Simulation summary

formula, symmetry, case, method, remark, result, measured
Sn2W2S3Se5, No. 6, -, optB88-vdW, -, calculated VBM–CBM gap 0.00 eV, -
In4TeSe2S, No. 8, -, PET-OMat-S (machine-learned potential), -, E_f -0.41 eV per atom, -
MnCrCdO4, No. 15, -, AM05, -, magnetic moment 0.00 μB per atom, -
berthierite (FeSb2S4), -, "biaxial ε_∥ = +2.4%, (001) plane", r²SCAN, -, a-axis lattice constant 11.56 Å; lattice parameter b 3.731 Å; lattice parameter c 13.56 Å; mass per unit volume 4.854 g/cm3; average nearest-neighbour interatomic distance 2.374 Å; smallest first-neighbour distance of iron 2.256 Å, "FeSb2S4 (Pnma): a = 11.423, b = 3.765, c = 14.174 Å (diffraction, on the paper's own axes); unstrained FeSb2S4 (berthierite, Pnma): density 4.64 g/cm³"
NiTlCs2F6, No. 225, at a pressure of 5 GPa, PBEsol, -, calculated VBM–CBM gap 0.00 eV, -
HfO2, P42/nmc, +3% uniaxial strain along [100], r²SCAN, -, average volume per atom 11.2 Å³/atom, unstrained HfO2 (P21/c): volume 11.53 Å³/atom (diffraction)
ZnMgO2, No. 156, -, r²SCAN, -, calculated VBM–CBM gap 2.31 eV, "Mg0.5Zn0.5O (alloy): band gap 4.5 eV (film, metastable solid solution)"
aluminium oxide (Al2O3), No. 160, -, PBEsol, -, energy per atom referenced to the C2/m structure 70.01 meV per atom, -
fluorite-type Ga2Pt, No. 225, -, MACE-MPA-0 (machine-learned potential), -, G_Hill 16.64 GPa; E_Hill 47.01 GPa; second-order elastic constant C11 104.2 GPa; second-order elastic constant C12 82.26 GPa; second-order elastic constant C44 22.02 GPa, -
CdPbSe2, No. 8, -, HSE06@PBE, -, calculated smallest direct gap 1.418 eV, -
layered perovskite Sr2MoO4, I4/mmm, "+1.6% biaxial strain in the (100) plane, other dimensions held", SevenNet-l3i5 (machine-learned potential), -, E_strained − E_unstrained 6.666 meV per atom; average in-plane stress (tensile positive) 4.283 GPa, -
SiC, P63/mmc, at 4 GPa, GFN1-xTB (tight binding), -, lowest zone-centre optic mode frequency (negative when imaginary) 73.86 cm⁻¹, -
Zn2STe, No. 115, "biaxial ε_∥ = -2.25%, (110) plane", Stillinger-Weber (force field), -, average volume per atom 23.7 Å³/atom, -
RuHfSr2O6, No. 124, -, LDA, -, average volume per atom 12.4 Å³/atom, -
CdCoF4, P4/mmm, -, LDA+U, -, maximum local spin moment 2.777 Bohr magnetons, -
HfAl2SrO6, No. 44, "biaxial ε_∥ = +1.6%, (001) plane", PBE, -, maximum distance from Sr to its first-shell neighbors 2.528 Å; out-of-plane strain normal to (001) -0.856 %, -
AgLi3, No. 225, -, PET-MAD-S 1.6 (machine-learned potential), -, compression modulus 26 GPa, -
SnSi7C8, No. 8, -, r²SCAN, -, smallest first-neighbour distance of tin 2.061 Å; maximum distance from Sn to its first-shell neighbors 2.134 Å, -
VZrF6, No. 139, -, PBEsol, -, maximum local spin moment 2.535 Bohr magnetons, -
zinc-blende ZnSe, F-43m, +1% uniaxial strain along [111], RPBE, -, average volume per atom 24.6 Å³/atom, unstrained ZnSe (F-43m): volume 22.76 Å³/atom (diffraction)
InGa2Sb3, Imm2, +2% biaxial strain in the (001) plane, PBEsol, -, maximum distance from Sb to its first-shell neighbors 2.838 Å; out-of-plane strain normal to (001) -2.028 %, -
Ge2CO2, I-4m2, -, LDA, -, direction-averaged hole mass m_h (harmonic mean) 0.610 m0; G_Hill 62.01 GPa; E_Hill 150.7 GPa; second-order elastic constant C11 353.4 GPa; second-order elastic constant C12 26.35 GPa, -
VLiCs2O4, No. 36, "biaxial ε_∥ = +1%, (001) plane", PBEsol, doubtful, m_e* 3.81 m0, -
ReAsF, No. 187, at a pressure of 0.5 GPa, r2SCAN+rVV10, -, density of states within about 0.2 eV of the Fermi energy 0.684 states/eV per atom, -